Computed values

crystal; space group; method; result; lab value
AsTe2; C2/m; r²SCAN+D3(BJ); "ρ_calc 5.911 g/cc; average nearest-neighbor distance 2.671 Å; lattice parameter along the a axis 17.38 Å; lattice parameter b 4.124 Å; c 13.03 Å; β (conventional cell) 127.4 degrees"; -
RbGaF₄; P4/mmm; DFT-HSE06; "ρ_calc 4.046 g/cc; lattice parameter along the a axis 3.850 Å; average of the 8 shortest interatomic distances from the Rb site 3.043 Å"; -
Li₂BeSnTe₄; I4̄; DFT-r2SCAN; "ρ_calc 4.547 g/cc; average nearest-neighbor distance 2.575 Å; lattice parameter along the a axis 6.363 Å; c 11.76 Å; mean radius of the first coordination shell around the tellurium site 2.456 Å"; -
CsRb₃Sb₂F₁₀; Amm2; DFT-r2SCAN; "ρ_calc 4.350 g/cc; average nearest-neighbor distance 2.259 Å; lattice parameter along the a axis 6.901 Å; lattice parameter b 6.486 Å; c 14.03 Å; mean Rb–neighbor distance (5 nearest neighbors) 2.914 Å"; -
Cr₄PdGaS₈; F4̄3m; DFT-r2SCAN; "ρ_calc 4.238 g/cc; average nearest-neighbor distance 2.342 Å; lattice parameter along the a axis 10.01 Å; average of the 4 shortest interatomic distances from the Pd site 2.360 Å"; -
Hf₂Ta₃MoC₆; P3̄m1; DFT-r2SCAN; "ρ_calc 12.98 g/cc; average nearest-neighbor distance 2.237 Å; lattice parameter along the a axis 3.184 Å; c 15.56 Å; average of the 6 shortest interatomic distances from the Mo site 2.221 Å"; -
Eu2PdCuP2; P-6m2; DFT-PBEsol; "ρ_calc 7.729 g/cc; average nearest-neighbor distance 2.595 Å; lattice parameter along the a axis 4.070 Å; c 8.025 Å; average of the 12 shortest interatomic distances from the Eu site 3.090 Å"; -
MgZn₃SSe₃; Pmm2; DFT-r2SCAN; "ρ_calc 4.470 g/cc; average nearest-neighbor distance 2.419 Å; lattice parameter along the a axis 3.999 Å; lattice parameter b 8.040 Å; c 5.653 Å; average of the 4 shortest interatomic distances from the Mg site 2.539 Å"; -
lithium metaborate; C2/c; HSE06+D3; "ρ_calc 2.156 g/cc; average nearest-neighbor distance 1.564 Å; lattice parameter along the a axis 5.522 Å; lattice parameter b 7.913 Å; c 4.001 Å; β (conventional cell) 118.8 degrees"; LiBO2 (P21/c): density 2.18 g/cm³
ZrPtSe₃Te; P3m1; r²SCAN+D3(BJ); "ρ_calc 7.269 g/cc; average nearest-neighbor distance 2.640 Å; lattice parameter along the a axis 3.818 Å; c 11.78 Å; average of the 6 shortest interatomic distances from the Zr site 2.699 Å"; -
LiMoOsIn; F4̄3m; DFT-r2SCAN; "ρ_calc 11.12 g/cc; average nearest-neighbor distance 2.704 Å; lattice parameter along the a axis 6.246 Å; average of the 8 shortest interatomic distances from the In site 2.704 Å"; -
BaAuAs; P6₃/mmc; DFT-PBEsol; "ρ_calc 8.495 g/cc; average nearest-neighbor distance 2.893 Å; lattice parameter along the a axis 4.529 Å; c 9.005 Å; average of the 12 shortest interatomic distances from the Ba site 3.451 Å"; a = 4.535, c = 9.027 Å (diffraction)